Calculated properties

HSE06@PBE run on 3R-gallium selenide, 2D sheet, 1 ML finished: VBM depth below vacuum = 6.3 eV [measured: GaSe (P-6m2): ionisation energy 5.4 eV (ultraviolet photoemission in ultrahigh vacuum)]
r2SCAN run on cadmium chloride (space group R-3m), 2D sheet, 1 ML finished: VBM depth below vacuum = 8.4 eV
PBE+D3(BJ) run on Bi3Sb3Se4Te5 (space group Cm), 2D sheet, 1 ML (remark: doubtful) finished: VBM depth below vacuum = 5.1 eV
LAK run on tetragonal hafnium oxide (100) surface, d_slab = 8.9 Å finished: VBM depth below vacuum = 5.4 eV
PBEsol run on KMgAs (potassium magnesium arsenide) (space group P63mc), (11-20) face, d_slab = 4.5 Å finished: VBM depth below vacuum = 3.0 eV
HSE06@PBE run on α-quartz germanium dioxide (0001) surface (space group P3221), d_slab = 7.6 Å finished: VBM depth below vacuum = 9.6 eV
LDA run on lithium iodide, (110)-oriented film, t ≈ 10 Å, outermost Li atoms replaced with Cu finished: VBM depth below vacuum = 6.0 eV
PBEsol run on Ta2O5 (space group Cmmm), (010) surface, 13.0 Å film finished: VBM depth below vacuum = 5.6 eV
PBE0@PBE run on NaAlSSe (11-20) surface (space group R3m), d_slab = 16.2 Å finished: VBM depth below vacuum = 5.9 eV
HSE06 run on anatase TiO2 (space group I41/amd), (110) surface, 6.7 Å film finished: VBM depth below vacuum = 7.5 eV [measured: TiO2 (anatase, I41/amd): ionisation energy 7.3 eV (valence band maximum relative to vacuum)]
vdW-DF2 run on ordered SnSe1.25S0.75 (space group Cm), 2D sheet, 1 ML (remark: doubtful) finished: VBM depth below vacuum = 6.3 eV
optB88-vdW run on BiSbTe3 (space group P2/m), 2D sheet, 1 ML finished: VBM depth below vacuum = 5.3 eV
PBE run on ordered W0.5Mo0.5S2, neutral vacant S site (Va_{S}) (next to 2 Mo and 1 W) in a sheet, 36-site supercell finished: VBM depth below vacuum = 5.8 eV
PBE+D3(BJ) run on wurtzite copper(I) chloride (11-20) surface (space group P63mc), d_slab = 3.7 Å finished: VBM depth below vacuum = 4.9 eV
HSE06 run on P-copper tungsten sulfide, 2D sheet, 4-layer-thick film finished: VBM depth below vacuum = 6.4 eV
HSE06@PBE run on wurtzite Si0.5Ge0.5 (10-10) surface, 10.2 Å slab, dangling bonds saturated with H finished: VBM depth below vacuum = 4.8 eV
r2SCAN run on Y3C2I (11-20) surface (space group P-3m1), d_slab = 7.5 Å finished: VBM depth below vacuum = 2.9 eV
HSEsol run on PbSnS2 (lead tin sulfide) (space group R-3m), (11-20) face, d_slab = 4.2 Å finished: VBM depth below vacuum = 5.3 eV
HSE06 run on PbZnSSe (space group P3m1), (11-20) surface, 3.9 Å film (remark: doubtful: the cells may differ in a second way, such as a distortion that only some of them made, so their differences needn't come from the stated change) finished: VBM depth below vacuum = 5.7 eV
PBEsol run on Sn2GeSeTe2 (11-20) surface (space group P3m1), d_slab = 4.3 Å finished: VBM depth below vacuum = 4.6 eV
WC run on ordered ZnSe0.2Te0.8 (11-20) surface (space group R3m), d_slab = 4.2 Å finished: VBM depth below vacuum = 5.6 eV
LDA run on PtSeTe (space group P3m1), sheet, 1 layer (remark: doubtful) finished: VBM depth below vacuum = 4.9 eV
LDA run on lithium niobate, (0001)-oriented film, t ≈ 9 Å, outermost Li atoms replaced with H finished: VBM depth below vacuum = 8.2 eV
LAK run on silver nitrite (space group Imm2), 2D sheet, 5-layer-thick film finished: VBM depth below vacuum = 6.7 eV
LDA run on orthorhombic vanadium pentoxide (space group Pmmn), 2D sheet, 2-layer-thick film finished: VBM depth below vacuum = 9.1 eV
rSCAN run on cubic strontium fluoride (111) surface, d_slab = 16.9 Å finished: VBM depth below vacuum = 8.2 eV [measured: SrF2 (Fm-3m): ionisation energy 10.96 eV (printed as work function, counted from valence band top)]
PBEsol run on rhombohedral lanthanum oxyfluoride (0001) surface (space group R-3m), d_slab = 20.1 Å finished: VBM depth below vacuum = 5.6 eV
PBE run on hafnium germanate (100) surface (space group Cmmm), d_slab = 16.5 Å finished: VBM depth below vacuum = 7.7 eV
HSE06@PBE run on WSSe (space group Cm), 2D sheet, 3-layer-thick film (remark: doubtful) finished: VBM depth below vacuum = 5.2 eV
LDA run on ordered AlTe0.5Se0.5 (space group R3m), 2D sheet, 2-layer-thick film (remark: doubtful) finished: VBM depth below vacuum = 5.3 eV
AM05 run on Ga2PBi (11-20) surface (space group R3m), d_slab = 8.4 Å finished: VBM depth below vacuum = 4.3 eV
PBE run on ordered PbSe0.5Te0.5 (11-20) surface (space group R-3m), d_slab = 9.0 Å finished: VBM depth below vacuum = 4.8 eV